Simulation summary

HSE06 predicts that PaF5 (I422) has a calculated band gap of 4.55 eV. r2SCAN predicts that orthorhombic NiLi2O3 (Immm, orthorhombic) has an average volume per atom of 7.8 Å^3/atom. As measured, SnCs2GeI6 (alloy, R3m) has a band gap of 1.5 eV (film, optical absorption). r2SCAN gives cubic SnCs2GeI6 (Fm-3m, cubic) a calculated band gap of 0.52 eV. HSE06 predicts that orthorhombic PbLi2F6 (Fddd, orthorhombic) has a calculated band gap of 5.49 eV. In the lab, Ca5Ge3 (I4/mcm) shows a volume of 27.69 Å³/atom (diffraction). PBE predicts that tetragonal Ca5Ge3 (I4/mcm, tetragonal) has an average volume per atom of 27.7 Å^3/atom. r2SCAN gives tetragonal Co3FeMn (I4mm, tetragonal) a total magnetic moment per atom of 2.34 μB/atom. r2SCAN+rVV10 gives tetragonal PdLi2I4 (I4/m, tetragonal) an average volume per atom of 32.0 Å^3/atom. r2SCAN gives RbFe2As2 (I4/mmm) an average volume per atom of 22.9 Å^3/atom. HSE06 gives tetragonal KGe2Cl5 (I4/mcm, tetragonal) a calculated band gap of 3.49 eV. Experiment gives NaBF4 (Cmcm) a volume of 12.11 Å³/atom (diffraction). r2SCAN predicts that NaBF4 (P3121) has an average volume per atom of 11.6 Å^3/atom. r2SCAN gives monoclinic BaN6 (P2_1/m, monoclinic) a total magnetic moment per atom of 0.00 μB/atom. Experimentally, SeOBr2 (phase not stated) has a formation enthalpy of -140 kJ/mol, or -0.36275 eV/atom (298.15 K). r2SCAN+D4 gives SeOBr2 (Cm) a formation energy from the elements of -0.33 eV atom⁻¹. r2SCAN predicts that tetragonal CrZnO4 (I4_1/amd, tetragonal) has a total magnetic moment per atom of 0.00 μB/atom. r2SCAN predicts that hexagonal antiperovskite Ba3NaN has an average volume per atom of 43.8 Å^3/atom. r2SCAN gives tetragonal GaMn2SrGe (I4mm, tetragonal) a total magnetic moment per atom of 0.00 μB/atom. r2SCAN predicts that MoAl5BC3 (P3m1) has a bulk elastic modulus of 176 GPa.